ordered ZnS0.5Se0.5 [P3m1, no. 156]; AM05; atomic volume 21.0 Å³ per atom
Al2O6SrTi [R32, no. 155], at 6 GPa; r²SCAN; atomic volume 9.7 Å³ per atom
10H-silicon carbide [P3m1, no. 156], -1.2% uniaxial strain along [0001]; GGA-PBEsol; atomic volume 10.3 Å³ per atom; vs measured: unstrained SiC (P3m1): volume = 10.34 Å³/atom (diffraction)
BaHg2Se7Si2 [Pc, no. 7], +2% biaxial strain in the (001) plane; PET-MAD-S 1.6 (machine-learned potential); atomic volume 31.3 Å³ per atom
ordered Ge1.5Si1.5N4 [Pm, no. 6], +1.5% biaxial strain in the (001) plane; MACE-MPA-0 (machine-learned potential); atomic volume 11.8 Å³ per atom
Cd [Fm-3m], at 8 GPa; MACE-MPA-0 (machine-learned potential); atomic volume 19.7 Å³ per atom; vs measured: Cd (P63/mmc) at ambient pressure: volume = 21.59 Å³/atom (diffraction)
GaO6Pb2V [P4/mmm, no. 123], at 4 GPa; PET-MAD-S 1.6 (machine-learned potential); atomic volume 11.4 Å³ per atom
TiTaC [Imma], +1.5% biaxial strain in the (001) plane; GGA-PBEsol; atomic volume 13.2 Å³ per atom